Simulation summary

Ba2PbTe3 (P-3m1)
functional: HSE
effective mass of electrons: 0.27 m₀

Co3Hf3GeSi2 (No. 174)
functional: PET-OMat-S (machine-learned potential)
softest optical mode frequency at q = 0 (negative if unstable): 72.10 cm⁻¹

titanium monoselenide (No. 194), with the lattice vectors of TiPo
functional: BEEF-vdW
calculated band gap E_g: 0.0 eV

C10H10F6ClN2P (C2/m)
functional: HSE06+D3
mean atomic volume: 12 Å³/atom

In3MgBa (No. 119)
functional: GGA-PBEsol
mean atomic volume: 28 Å³/atom

IrCu11 (P-62m), +3% biaxial strain in the (11-20) plane
functional: vdW-DF3-opt1
D(E) averaged from about 0.4 eV below to about 0.4 eV above E_F: 0.441 states/eV per atom

ZrCdN2 (No. 141)
functional: r²SCAN
effective mass of electrons: 0.23 m₀

MoRu3Co2 (P-6m2)
functional: vdW-DF-C09
remark: doubtful: it includes the strain energy of another functional's geometry
formation enthalpy: 0.1 eV atom⁻¹

Nb5S2 (I4/mmm)
functional: rVV10
D(E) averaged from about 0.2 eV below to about 0.2 eV above E_F: 0.736 states/eV per atom
Voigt–Reuss–Hill shear modulus: 42.90 GPa
Young's modulus E in the Hill approximation: 111.8 GPa
elastic stiffness coefficient c11: 253.9 GPa
elastic stiffness coefficient c12: 121.0 GPa
elastic stiffness coefficient c13: 43.54 GPa

krypton (No. 225), P = 1.5 GPa
functional: r2SCAN+D3(BJ)
remark: doubtful
harmonic mean of the directional hole effective masses: 1.423 m₀

Fe3Cu4 (R3), +4.5% biaxial strain in the (10-10) plane, other dimensions held
functional: r²SCAN
magnetic moment: 1.3 μB/atom

Li2NaCs2Br5 (No. 2)
functional: GGA-PBEsol
mean atomic volume: 33 Å³/atom

BaCd3O4 (No. 65)
functional: GGA-PBEsol
formation enthalpy: -1.4 eV atom⁻¹

CaC4O4 (I41/amd), +1.6% uniaxial strain along [100]
functional: HSE
c: 10.22 angstrom
density: 2.026 g/cm3
⟨d_NN⟩: 1.367 angstrom
minimum first-shell distance around C: 1.203 angstrom
longest C bond length in the first coordination shell: 1.256 angstrom
average lateral strain: -0.194 %
observed: unstrained CaC4O4 (SrADC type, tetragonal, I41/amd): a = 6.878, c = 10.201 Å (300 K, X-ray diffraction)

PbSbSe2I (C2/m)
functional: SevenNet-0 (machine-learned potential)
mean atomic volume: 35 Å³/atom

PbSiOSe2 (No. 19)
functional: SevenNet-0 (machine-learned potential)
Voigt–Reuss–Hill shear modulus: 10.05 GPa
Young's modulus E in the Hill approximation: 26.57 GPa
Poisson's ratio from the Hill-averaged bulk and shear moduli: 0.322
polycrystalline longitudinal elastic wave velocity v_l: 2.699 km s⁻¹
v_t (polycrystal): 1.383 km s⁻¹
Debye temperature from elastic wave velocities: 156.0 K

Au3NbS2Se2 (Cmm2)
functional: PET-OMat-S (machine-learned potential)
bulk elastic modulus: 34 GPa

LaAgGe2Al (No. 119)
functional: BEEF-vdW
mean atomic volume: 21 Å³/atom

wurtzite CdSe (P63mc)
functional: GGA-PBEsol
remark: doubtful: it includes the strain energy of another functional's geometry
ΔE relative to the NiAs-type structure: -122.8 meV atom⁻¹

BaAs (No. 187)
functional: LDA
mean atomic volume: 34 Å³/atom

NaRb2NF6 (No. 225)
functional: HSE
mean atomic volume: 14 Å³/atom

A-type lanthanum oxide, uniaxial strain ε = -2% along [11-20]
functional: GGA-PBEsol
average lateral strain: 0.924 %

K5AuAs2 (R-3m)
functional: GGA-PBEsol
softest optical mode frequency at q = 0 (negative if unstable): 48.96 cm⁻¹

Mn2Pt3Fe2 (No. 12)
functional: optPBE-vdW
remark: not the ground state
D(E) averaged from about 0.2 eV below to about 0.2 eV above E_F: 0.866 states/eV per atom
spin polarisation near the Fermi level: -4.31 %
max. atomic spin moment m_s: 3.423 μ_B